First-principles data

Calculations on Ni3Si4 (Pnma, no. 62) with DFT-r2SCAN yield a bulk modulus of 161 GPa.

With DFT-r2SCAN, we obtain for TiTcGa (P-3m1) a bulk modulus of 179 GPa.

Measurements on ZnTe (F-43m) find a bulk modulus of 51 GPa. Calculations on ZnTe (P6422) with r2SCAN+rVV10 yield a bulk modulus of 57 GPa.

With DFT-r2SCAN, we obtain for Er5Ru19P12 (P-62m, no. 189) a bulk modulus of 227 GPa.

With DFT-r2SCAN, we obtain for Zr2AuIn (P4/mmm, no. 123) a bulk modulus of 117 GPa.

Calculations on Al2CS (Pna21, no. 33) with DFT-r2SCAN yield a bulk modulus of 120 GPa.

Calculations on CrSnO2 (R-3m, no. 166) with DFT-r2SCAN yield a bulk modulus of 150 GPa.

Experimentally, Mg2GeO4 (Pnma) has a bulk modulus of 120 GPa (Brillouin spectroscopy). With DFT-r2SCAN, we obtain for Mg2GeO4 (Imma, no. 74) a bulk modulus of 163 GPa.